First-principles data

A15 Cr3Si by DFT (PBEsol) → average volume per atom 11.1 Å³/atom [lab value: volume = 11.81 Å³/atom (diffraction)]
tetragonal Mg4RhNi (I422) by DFT (PBEsol) → average volume per atom 17.5 Å³/atom
trigonal Ti2AgAl3 (P3m1) by r2SCAN meta-GGA → average volume per atom 16.7 Å³/atom
Li3AgGa2Al3 (P-62m) by HSE06 hybrid DFT → average volume per atom 16.2 Å³/atom
monoclinic CoNi2Al4 (C2/m) by r2SCAN meta-GGA → average volume per atom 12.2 Å³/atom
NbSiSb (P4/nmm) by DFT (PBEsol) → average volume per atom 17.9 Å³/atom
Sc3Co2Si4 (C2/m) by DFT (PBEsol) → average volume per atom 15.0 Å³/atom
monoclinic ScCrW4 (Cm) by DFT (PBEsol) → average volume per atom 15.5 Å³/atom
Ti3AlP (Cmcm) by BEEF-vdW → average volume per atom 16.8 Å³/atom
monoclinic Zr2TiSe3Te3 (Cm) by rev-vdW-DF2 → average volume per atom 26.5 Å³/atom
orthorhombic Hg3SSe2 (Cmc2_1) by BLYP → average volume per atom 32.1 Å³/atom
rhombohedral RbWCl6 (R-3m) by r2SCAN meta-GGA → average volume per atom 28.3 Å³/atom
trigonal TaNbCN (P3m1) by r2SCAN meta-GGA → average volume per atom 11.2 Å³/atom
orthorhombic HfZr3Ti4Al6 (Imm2) by r2SCAN meta-GGA → average volume per atom 17.8 Å³/atom
CdHg3BeSTe4 (Pm) by PET-OMAD-S (machine-learned potential) → average volume per atom 30.0 Å³/atom
Cd4SnGe3As8 (C2) by r2SCAN meta-GGA → average volume per atom 26.1 Å³/atom